Simulation summary

Crystal  Symmetry  Method  Remark  Result  measured
rock-salt hafnium carbide  -  optB86b-vdW  -  lattice parameter along the a axis 4.634 Å  a = 4.644 Å
Pb3BiV3O12  Cc  vdW-DF3-opt2  -  lattice parameter along the a axis 10.780 Å; unit-cell parameter b 15.239 Å; c lattice constant 9.332 Å; ∠(a, c) 125.29 deg  -
monoclinic cesium dihydrogen phosphate  P2₁/m  r2SCAN meta-GGA  -  aggregate shear modulus 11.0 GPa; polycrystalline Young's modulus E 28.8 GPa; Poisson's ratio of a randomly oriented polycrystal 0.305; single-crystal elastic constant C11 85.0 GPa; single-crystal elastic constant C12 12.6 GPa; single-crystal elastic constant C13 10.5 GPa  -
rhombohedral OsCa₃LiO₆  R3̄c  BEEF-vdW  in its own antiferromagnetic order  magnetic moment per atom 0.00 Bohr magnetons per atom  -
tolbachite (CuCl2)  C2/m  revTPSS  it relaxed far from the starting structure  Cu spin magnetic moment ms 0.53 μ_B  ordered moment 0.5 μB (monoclinic layered, for Cu, 2 K, neutron powder diffraction)
zinc-blende cadmium sulfide  -  PET-MAD, Reuss's bound at 300 K, on a structure that the potential relaxed and DFT didn't  -  incompressibility 60 GPa  CdS (P63mc): bulk modulus 62 GPa
Heusler-type trimanganese silicide  -  revTPSS  -  formation enthalpy -0.43 eV atom⁻¹  formation enthalpy -137 kJ/mol (298 K)
sinoite (disilicon dinitride oxide)  -  r2SCAN meta-GGA  -  formation enthalpy -1.83 eV atom⁻¹  formation enthalpy -925 kJ/mol (sinoite, 298.15 K)
orthorhombic NiLa₃  Pnma  revPBE+D3  -  lattice parameter along the a axis 6.994 Å; unit-cell parameter b 9.972 Å; c lattice constant 6.428 Å  -
CsCl-type AgLa  Pm3̄m  PBE0  -  incompressibility 54 GPa  bulk modulus 48.9 GPa (270 K, from measured elastic constants)
orthorhombic LiFePO₄ (lithium iron phosphate)  Pnma  HSE06+D3  D3 may have made this false  formation enthalpy -2.31 eV atom⁻¹  formation enthalpy -1616 kJ/mol (high-temperature drop calorimetry)
rutile SnO2  P42/mnm  HSEsol  -  θ_Debye 559 K  Debye temperature 570 K